DFT results

NbMoS3Se (space group P3m1), at 3 GPa by PBE+D3(BJ) -> computed band gap 0.0 eV
VNbC2 (space group P-6m2), at 5 GPa by PBE -> volume 10 Å³/atom
YSc4GaN6 (space group Cm) by HSE03 -> computed band gap 1.1 eV
In4GaAl2P7 (space group R3m), -3% uniaxial strain along [11-20] by SevenNet-0+D3(BJ) (machine-learned potential) -> volume 23 Å³/atom
ordered Sn0.25Si0.25Ge0.5 (space group R3m), +1.6% biaxial strain in the (0001) plane by LDA -> volume 25 Å³/atom
ScGa4Al3N8 (space group Pm), -1% uniaxial strain along [100] by LDA -> computed smallest direct gap 2.828 eV
MgZnSSe (space group P3m1), on the lattice of CdZnSSe by r2SCAN -> hole mass (harmonic mean over directions) 0.461 m_e
WCoB (space group Pnma) by PBE -> volume 10 Å³/atom; vs experiment: volume = 10.20 Å³/atom (diffraction)
antifluorite lithium sulfide by PBE (remark: without LO-TO splitting) -> highest zone-center phonon frequency 374 cm-1; vs experiment: highest zone-centre phonon = 373 cm⁻¹ (powder, Raman spectroscopy)
Sr2TiRuO6 (space group P4/mmm), +1.5% uniaxial strain along [100] by PBE -> volume 12 Å³/atom
CdZn3Se4 (space group P-43m), -0.8% biaxial strain in the (001) plane by Stillinger-Weber (force field) -> volume 24 Å³/atom
Li2SrSnS4 (space group I-42m), at 1 GPa by PET-OMat-S (machine-learned potential) -> volume 22 Å³/atom; vs experiment: Li2SrSnS4 (I-42m) at ambient pressure: volume = 21.94 Å³/atom (296 K, diffraction)
Ti4CoNiCu2 (space group P4mm), +2.4% biaxial strain in the (110) plane by PBE -> volume 14 Å³/atom
HfZrTi2O8 (space group Pm), +0.8% biaxial strain in the (001) plane by PBE -> energy relative to the unstrained cell 0.621 meV/atom, mean in-plane stress, positive in tension 0.739 GPa
ordered Ba0.5Sr0.5O (space group R-3m) by TPSS -> computed smallest direct gap 2.655 eV
CdAl2SiO6 (space group P-6m2) by PBEsol -> formation energy -2.0 eV/atom